Ca2MnWO6 [P21/c], Mo substituting for W, 1 in 4
functional: HSE
remark: not the ground state
calculated largest E<sub>g</sub> near the Fermi energy: 2.190 eV
calculated energy of the lowest unoccupied state relative to the highest occupied state: 2.190 eV
total spin magnetic moment of the cell: 20 μB
maximum spin magnetic moment on a single atom: 4.393 μB

tetragonal InAl<sub>2</sub>BN<sub>4</sub> [P-42m], titanium substitutional on indium (Ti<sub>In</sub>), 1 in 8
functional: r²SCANh
remark: doubtful: the moment doesn't fit the electron count, so bands are partly filled on this k-mesh
calculated largest E<sub>g</sub> near the Fermi energy: 3.007 eV
calculated energy of the lowest unoccupied state relative to the highest occupied state: 0.000 eV
total spin magnetic moment of the cell: 0.750 μB
maximum spin magnetic moment on a single atom: 0.039 μB

triclinic Sr<sub>2</sub>CaIn<sub>2</sub>As<sub>4</sub> [P-1], neutral calcium monovacancy (V<sub>Ca</sub>), 36-atom cell
functional: r²SCAN
remark: doubtful: the cell's symmetry or starting geometry may have kept it from a lower structure
calculated largest E<sub>g</sub> near the Fermi energy: 0.542 eV
calculated energy of the lowest unoccupied state relative to the highest occupied state: 0.000 eV

orthorhombic Mg<sub>7</sub>ZnO<sub>8</sub> [Pmmm], sulfur substitutional on oxygen (S<sub>O</sub>) (site 1 of 4), 1 in 16
functional: LAK
calculated largest E<sub>g</sub> near the Fermi energy: 4.418 eV
calculated energy of the lowest unoccupied state relative to the highest occupied state: 4.418 eV

monoclinic GaB<sub>5</sub>P<sub>6</sub> [Cm], neutral antisite boron on the phosphorus sublattice (B<sub>P</sub>) (site 3 of 6), 24-atom cell
functional: r²SCAN
calculated largest E<sub>g</sub> near the Fermi energy: 0.278 eV
calculated energy of the lowest unoccupied state relative to the highest occupied state: 0.000 eV

antiferroelectric lead zirconate, hafnium substitutional on zirconium (Hf<sub>Zr</sub>), 1 in 8
functional: GW (G₀W₀@r²SCAN)
calculated largest E<sub>g</sub> near the Fermi energy: 3.730 eV
calculated energy of the lowest unoccupied state relative to the highest occupied state: 3.730 eV

2H-CuAlO2 [P63/mmc], Cd substituting for Cu, 1 in 8
functional: GGA-PBEsol
calculated largest E<sub>g</sub> near the Fermi energy: 1.050 eV
calculated energy of the lowest unoccupied state relative to the highest occupied state: 0.000 eV

HgO [C2/c]
functional: HSE06+D3(BJ)
calculated largest E<sub>g</sub> near the Fermi energy: 2.547 eV
calculated energy of the lowest unoccupied state relative to the highest occupied state: 2.547 eV
lab value: HgO (montroydite, Pnma): band gap 1.9 eV

monoclinic Li<sub>2</sub>CoSnS<sub>4</sub> [Pc], sodium substitutional on lithium (Na<sub>Li</sub>) (site 2 of 2), 1 in 8
functional: HSE12s
calculated largest E<sub>g</sub> near the Fermi energy: 3.429 eV
calculated energy of the lowest unoccupied state relative to the highest occupied state: 3.429 eV
total spin magnetic moment of the cell: 12 μB
maximum spin magnetic moment on a single atom: 2.707 μB
lab value: undoped Li2CoSnS4 (monoclinic, Pc): band gap 2.42 eV

CrPO5, N substituting for P in a sheet, 1 in 4
functional: HSE12s
calculated largest E<sub>g</sub> near the Fermi energy: 3.696 eV
calculated energy of the lowest unoccupied state relative to the highest occupied state: 3.696 eV
total spin magnetic moment of the cell: 4 μB
maximum spin magnetic moment on a single atom: 1.075 μB

trigonal Pb<sub>3</sub>Hf<sub>2</sub>TiO<sub>9</sub> [P3m1], vanadium substitutional on hafnium (site 1 of 2), 1 in 4
functional: LDA+U
calculated largest E<sub>g</sub> near the Fermi energy: 1.855 eV
calculated energy of the lowest unoccupied state relative to the highest occupied state: 1.855 eV

cubic MgZn<sub>3</sub>S<sub>4</sub> [P-43m]
functional: PBEsol+SOC
calculated largest E<sub>g</sub> near the Fermi energy: 2.219 eV
calculated energy of the lowest unoccupied state relative to the highest occupied state: 2.219 eV
lab value: Zn0.75Mg0.25S (alloy, P63mc): band gap 3.95 eV (film, 300 K, optical transmission)

orthorhombic tin(II) bromide [Pnma]
functional: r²SCAN
calculated largest E<sub>g</sub> near the Fermi energy: 2.743 eV
calculated energy of the lowest unoccupied state relative to the highest occupied state: 2.743 eV
lab value: band gap 3.4 eV (powder, 300 K, diffuse reflectance)

hexagonal Zn<sub>3</sub>S<sub>2</sub>Se [P6<sub>3</sub>mc], neutral interstitial hydrogen (H<sub>i</sub>), 48-atom cell
functional: HSE
calculated largest E<sub>g</sub> near the Fermi energy: 2.564 eV
calculated energy of the lowest unoccupied state relative to the highest occupied state: 0.000 eV

triclinic BiInSb<sub>2</sub>Te<sub>6</sub> [P1], neutral tellurium monovacancy (V<sub>Te</sub>) (site 6 of 6), 30-atom cell
functional: M11
calculated largest E<sub>g</sub> near the Fermi energy: 3.947 eV
calculated energy of the lowest unoccupied state relative to the highest occupied state: 3.947 eV

chalcopyrite copper gallium telluride
functional: r²SCAN+rVV10
calculated largest E<sub>g</sub> near the Fermi energy: 0.711 eV
calculated energy of the lowest unoccupied state relative to the highest occupied state: 0.711 eV
lab value: band gap 1.23 eV (chalcopyrite)

FeCl3 [P1]
functional: HSE06+D3(BJ)
calculated largest E<sub>g</sub> near the Fermi energy: 3.106 eV
calculated energy of the lowest unoccupied state relative to the highest occupied state: 3.106 eV
maximum spin magnetic moment on a single atom: 3.972 μB
lab value: FeCl3 (R-3): ordered moment 4.3 μB (for Fe, 4.2 K, neutron diffraction)

rhombohedral Y<sub>3</sub>ScO<sub>6</sub> [R-3], arsenic substitutional on scandium (As<sub>Sc</sub>) (site 1 of 2), 1 in 4
functional: DD-r²SCANH
calculated largest E<sub>g</sub> near the Fermi energy: 5.087 eV
calculated energy of the lowest unoccupied state relative to the highest occupied state: 5.087 eV

RaThN2 [P63/mmc], neutral Ar interstitial, 32-atom cell
functional: DD-RSH-CAM
calculated largest E<sub>g</sub> near the Fermi energy: 1.610 eV
calculated energy of the lowest unoccupied state relative to the highest occupied state: 1.610 eV

LiSr2AgO4 [P4/mmm], neutral O interstitial, 32-atom cell
functional: HISS
calculated largest E<sub>g</sub> near the Fermi energy: 2.943 eV
calculated energy of the lowest unoccupied state relative to the highest occupied state: 2.943 eV

orthorhombic Sr<sub>2</sub>OBr<sub>2</sub> [Ibam], sulfur substitutional on oxygen (S<sub>O</sub>), 1 in 6
functional: DSH
calculated largest E<sub>g</sub> near the Fermi energy: 5.357 eV
calculated energy of the lowest unoccupied state relative to the highest occupied state: 5.357 eV

triclinic HgGa<sub>2</sub>S<sub>2</sub>Se<sub>2</sub> [P1], neutral mercury monovacancy (V<sub>Hg</sub>), 35-atom cell
functional: sX-LDA
calculated largest E<sub>g</sub> near the Fermi energy: 1.770 eV
calculated energy of the lowest unoccupied state relative to the highest occupied state: 1.770 eV

monoclinic Li<sub>3</sub>HTeO<sub>4</sub> [P2<sub>1</sub>/m], copper substitutional on lithium (Cu<sub>Li</sub>) (site 1 of 2), 1 in 12
functional: r²SCAN+SOC
calculated largest E<sub>g</sub> near the Fermi energy: 1.989 eV
calculated energy of the lowest unoccupied state relative to the highest occupied state: 1.989 eV

monoclinic potassium tantalate [C2/m]
functional: GW (G₀W₀@r²SCAN)
calculated largest E<sub>g</sub> near the Fermi energy: 6.384 eV
calculated energy of the lowest unoccupied state relative to the highest occupied state: 6.384 eV
lab value: KTaO3 (perovskite): band gap 3.5 eV (indirect)